Calculations on In2Ga3Al3N8 [P3m1] with GW (G₀W₀@HSE06) yield a computed smallest direct gap of 2.522 eV. Calculations on Zr2Co2Li [Immm] with PBEsol yield an energy of formation of -0.2 eV/atom. Calculations on UCr2 [Fd-3m] with HSE06 yield a lowest optical phonon at the zone centre (negative if imaginary) of 33.33 cm⁻¹. With rVV10, we obtain for NbRu3 [P63/mmc] a volume of 15 Å³/atom. With SCAN+rVV10, we obtain for tetragonal FeRh$_{4}$AgGa$_{2}$ [P4/mmm, #123] a net moment of 0.6 μB/atom. Calculations on C24H28N2O4 [C2/c] (at 2 GPa) with vdW-DF-cx yield a computed band gap of 1.5 eV. With r2SCAN+D3(BJ), we obtain for triclinic C$_{10}$H$_{18}$Br$_{2}$N$_{4}$S$_{2}$Sn [P$\bar{1}$, #2] (P = 1 GPa) (remark: without LO-TO splitting) a top optical phonon of 3435 cm-1. With SevenNet-l3i5 (machine-learned potential), we obtain for Sr3HfFe2O9 [P4/mmm] a shear modulus (Hill average) of 73.26 GPa, a Young's modulus (Hill average) of 186.8 GPa, an elastic constant C11 of 248.3 GPa, an elastic constant C12 of 90.76 GPa, an elastic constant C13 of 82.35 GPa and an elastic constant C33 of 238.3 GPa. With HSE06+BSE, we obtain for SnPt2S4Se2 [P3m1] a median energy of the optical transitions of 2.993 eV. Calculations on tetragonal PdIn$_{2}$ [I4/mcm, #140] with HSE06 yield a bulk modulus of 82 GPa. Calculations on VMoSe4 [Cm] with rVV10 yield a volume of 21 Å³/atom. With OFR2, we obtain for Sr2Ca2Bi2Se [I4/mmm] (at 2 GPa) a computed smallest direct gap of 0.825 eV. Calculations on a sheet of Sb4S3Se3 (+1% biaxial strain in its plane) with r2SCAN (remark: doubtful) yield an electron affinity of 4.5 eV. With r2SCAN, we obtain for tetragonal AgAlPbTe$_{4}$ [I$\bar{4}$, #82] a density of states within about 0.2 eV of the Fermi level of 0.088 states/eV per atom. Calculations on orthorhombic Cu$_{2}$ZnSnS$_{4}$ [Ama2, #40] with PET-MAD-S 1.6 (machine-learned potential) yield an energy of formation of -0.5 eV/atom. Experiment gives Cu2ZnSnS4 (I-4) a formation enthalpy of -467.6 kJ/mol. Calculations on LiBi4Nb3O14 [C2/c] with HSE06 yield a volume of 14 Å³/atom. Experimentally, LiBi4Nb3O14 (C2/c) has a volume of 13.56 Å³/atom (293 K, diffraction). Calculations on tetragonal CsRbK$_{2}$Sr$_{4}$Bi$_{4}$ [I4mm, #107] (biaxial ε$_{∥}$ = -0.8%, (001) plane) with r2SCAN yield a mean electron mass of 0.19 m_e. With optB86b-vdW, we obtain for Au3In [I4/mmm] an energy of formation of -0.1 eV/atom. With PBEsol, we obtain for orthorhombic MgFe$_{2}$O$_{3}$ [Immm, #71] a net moment of 1.3 μB/atom. Calculations on Pb3MgS4 [P4/mmm] (+3% biaxial strain in the (001) plane) with r2SCAN yield a computed band gap of 0.7 eV. Calculations on SrCu2GeO4 [I-42m] with PBEsol yield an energy of formation of -1.5 eV/atom. Calculations on tetragonal Ac$_{2}$HfN$_{2}$Te$_{2}$ [I4/mmm, #139] with r2SCAN yield a volume of 24 Å³/atom. Calculations on hexagonal SnSe$_{2}$ [P6$_{3}$/mmc, #194] with r2SCAN+D3(BJ) yield a density of states within about 0.2 eV of the Fermi level of 0.368 states/eV per atom and an energy relative to the P21/c structure of 185.7 meV/atom. With r2SCAN, we obtain for tetragonal YPd$_{2}$Ge$_{2}$ [P4/nmm, #129] a density of states within about 0.2 eV of the Fermi level of 0.470 states/eV per atom.